Calculated properties

* TiPo in P6<sub>3</sub>/mmc, No. 194: BEEF-vdW volume per atom 24.0 Å³/atom [measured: volume = 22.66 Å³/atom (diffraction)]
* Nb2SSeTe2 in P3m1, +1% biaxial strain in the (0001) plane: rVV10 volume per atom 25.3 Å³/atom
* CaLaMn4Ge4 in P4/mmm: PBEsol volume per atom 17.1 Å³/atom
* Nb<sub>3</sub>Fe<sub>2</sub>Ni in I4/mmm, No. 139: SevenNet-l3i5 (machine-learned potential) volume per atom 14.6 Å³/atom
* Ba<sub>2</sub>TlNbO<sub>6</sub> in R-3, No. 148: PBEsol volume per atom 14.7 Å³/atom
* CaMgTa<sub>4</sub>O<sub>10</sub> in Amm2, No. 38: HSE06 volume per atom 14.9 Å³/atom
* CdZrSi<sub>2</sub>O<sub>7</sub> in C2, No. 5, -1.5% [100] uniaxial strain: HSE06 volume per atom 12.3 Å³/atom
* Ge<sub>3</sub>Sn<sub>2</sub>SeTe<sub>4</sub> in Imm2, No. 44: SevenNet-l3i5 (machine-learned potential) volume per atom 29.5 Å³/atom
* TiMo<sub>4</sub> in I4/m, No. 87: PBEsol volume per atom 15.3 Å³/atom
* Co<sub>3</sub>CuAg<sub>4</sub> in P3m1, No. 156: r²SCAN+rVV10 volume per atom 14.1 Å³/atom
* Pt2Al3 in P-3m1: SevenNet-0 (machine-learned potential) volume per atom 16.3 Å³/atom
* Cu<sub>2</sub>Mn<sub>2</sub>TeO<sub>6</sub> in C2/m, No. 12: PBEsol (remark: not the ground state) volume per atom 13.7 Å³/atom
* BaGa<sub>2</sub>GeO<sub>6</sub> in R-3, No. 148, ordered, space group R-3, 33% unlike pairs: MACE-MPA-0 (machine-learned potential) volume per atom 15.0 Å³/atom
* Mo<sub>3</sub>GeSi<sub>5</sub> in I4mm, No. 107: r²SCAN volume per atom 13.7 Å³/atom
* Ti4W5 in P-3m1, -2% biaxial strain in the (10-10) plane: PBEsol volume per atom 15.3 Å³/atom
* NiAgSn<sub>6</sub> in R-3, No. 148: PET-OMat-S (machine-learned potential) volume per atom 24.7 Å³/atom